DFT (PBEsol) run on ZnAsS (space group Pmn21, no. 31) (remark: without LO-TO splitting) finished: highest phonon wavenumber at q = 0 (without LO–TO splitting) = 370 1/cm
PET-OMAD-S (machine-learned potential) run on Ca2Rh2Zn (space group Immm, no. 71) (remark: without LO-TO splitting) finished: highest phonon wavenumber at q = 0 (without LO–TO splitting) = 242 1/cm
DFT (PBEsol) run on ordered In0.6Ga0.4P (space group R3m, no. 160) (remark: without LO-TO splitting) finished: highest phonon wavenumber at q = 0 (without LO–TO splitting) = 369 1/cm
rVV10 run on ordered AuBr1.5Cl0.5 (space group Pm, no. 6), at 4 GPa (remark: without LO-TO splitting) finished: highest phonon wavenumber at q = 0 (without LO–TO splitting) = 228 1/cm
DFT (PBEsol) run on MoPtNi2 (space group I4/mmm, no. 139) (remark: without LO-TO splitting) finished: highest phonon wavenumber at q = 0 (without LO–TO splitting) = 244 1/cm
DFT (PBEsol) run on ordered Mg0.5Cd0.5SiP2 (space group I-4, no. 82), +1.2% biaxial strain in the (001) plane (remark: without LO-TO splitting) finished: highest phonon wavenumber at q = 0 (without LO–TO splitting) = 475 1/cm
BEEF-vdW run on sodium hydrosulfide (space group P21/m, no. 11) (remark: without LO-TO splitting) finished: highest phonon wavenumber at q = 0 (without LO–TO splitting) = 2606 1/cm
DFT (PBEsol) run on Nb3C2As (space group P63/mmc, no. 194) (remark: without LO-TO splitting) finished: highest phonon wavenumber at q = 0 (without LO–TO splitting) = 578 1/cm
PET-OMAD-S (machine-learned potential) run on tetragonal lanthanum vanadate (space group I41/amd, no. 141) (remark: without LO-TO splitting) finished: highest phonon wavenumber at q = 0 (without LO–TO splitting) = 842 1/cm; vs measured: LaVO4 (monazite, P21/c): highest zone-centre phonon = 881 cm⁻¹ (infrared)
DFT (PBEsol) run on ordered ZnS0.5Se0.25Te0.25 (space group Amm2, no. 38) (remark: without LO-TO splitting) finished: highest phonon wavenumber at q = 0 (without LO–TO splitting) = 292 1/cm
DFT (r2SCAN) run on kesterite Cu2ZnSnSe4 (space group I-4), -1% uniaxial strain along [001] (remark: without LO-TO splitting) finished: highest phonon wavenumber at q = 0 (without LO–TO splitting) = 226 1/cm; vs measured: unstrained Cu2ZnSnSe4 (I-4): highest zone-centre phonon = 236 cm⁻¹ (powder, Raman)
hybrid DFT (HSE06) run on ordered Ga0.75Al0.25P0.25Sb0.75 (space group Amm2, no. 38), on the lattice of Ga3AlPAs3 (remark: without LO-TO splitting) finished: highest phonon wavenumber at q = 0 (without LO–TO splitting) = 434 1/cm
MACE-MPA-0 (machine-learned potential) run on PbSi3CGe3 (space group Pmm2, no. 25) (remark: without LO-TO splitting) finished: highest phonon wavenumber at q = 0 (without LO–TO splitting) = 613 1/cm
DFT (PBEsol) run on ordered Ga0.75Al0.25P0.75Sb0.25 (space group Amm2, no. 38) (remark: without LO-TO splitting) finished: highest phonon wavenumber at q = 0 (without LO–TO splitting) = 392 1/cm
DFT (PBEsol) run on BeZnPbTe3 (space group Cc, no. 9), on the lattice of BeZnCdTe3 (remark: without LO-TO splitting) finished: highest phonon wavenumber at q = 0 (without LO–TO splitting) = 498 1/cm
DFT (r2SCAN) run on K2Li2TiSe4 (space group C222, no. 21), +1.5% shear strain between [100] and [001] (remark: without LO-TO splitting) finished: highest phonon wavenumber at q = 0 (without LO–TO splitting) = 449 1/cm
DFT (r2SCAN) run on Rb2Cd2F4BrCl (space group I4mm, no. 107) (remark: without LO-TO splitting) finished: highest phonon wavenumber at q = 0 (without LO–TO splitting) = 426 1/cm
DFT (r2SCAN) run on Sc2GeTe (space group P63/mmc, no. 194), +1.2% uniaxial strain along [11-20] (remark: without LO-TO splitting) finished: highest phonon wavenumber at q = 0 (without LO–TO splitting) = 268 1/cm
DFT (PBEsol) run on PdAu2Zn2 (space group R-3m), at 3 GPa (remark: without LO-TO splitting) finished: highest phonon wavenumber at q = 0 (without LO–TO splitting) = 193 1/cm
PET-OMat-S (machine-learned potential) run on TiTa3Si2 (space group Fmm2), +1% biaxial strain in the (001) plane (remark: without LO-TO splitting) finished: highest phonon wavenumber at q = 0 (without LO–TO splitting) = 402 1/cm
rVV10 run on SiSSe (space group Ima2, no. 46) (remark: doubtful: it relaxed to a cell whose proportions differ from the given one's by over 8%; without LO-TO splitting) finished: highest phonon wavenumber at q = 0 (without LO–TO splitting) = 550 1/cm
PET-MAD-S 1.6+D3(BJ) (machine-learned potential) run on BaInBO3F2 (space group P63/m, no. 176) (remark: without LO-TO splitting) finished: highest phonon wavenumber at q = 0 (without LO–TO splitting) = 1276 1/cm
DFT (r2SCAN) run on CuAu-ordered CuInS2 (space group P-4m2) (remark: without LO-TO splitting) finished: highest phonon wavenumber at q = 0 (without LO–TO splitting) = 306 1/cm; vs measured: CuInS2 (I-42d): highest zone-centre phonon = 328 cm⁻¹ (infrared spectroscopy)
hybrid DFT (HSE06) run on NaAlAsH (space group P63mc, no. 186) (remark: without LO-TO splitting) finished: highest phonon wavenumber at q = 0 (without LO–TO splitting) = 1668 1/cm